Computed values

Sn4Li3Pt (space group P2/m) (in the unit cell of PtCu3Sn4) was studied in GGA-PBEsol, where its mean distance to the closest neighbouring atom equals 2.614 Å and its mean bond length between the Li site and its 8 nearest neighbours equals 2.674 Å.

Within PET-OMAD-S (machine-learned potential), TaSi5C6 (space group P3m1) is found to have a frequency of the lowest Γ-point optical mode (negative values denote imaginary frequencies) of 57.05 cm^-1.

Within GGA-PBEsol, PbCsBr3 (space group Amm2) (+2.4% uniaxial deformation along [010], cell otherwise fixed) is found to have a conduction-band effective mass of 0.22 mₑ.

cinnabar CdTe was studied in PET-MAD-S 1.6 (machine-learned potential), where its average volume per atom equals 31 Å3/atom. As measured, CdTe (F-43m) has a volume of 34.01 Å³/atom (diffraction).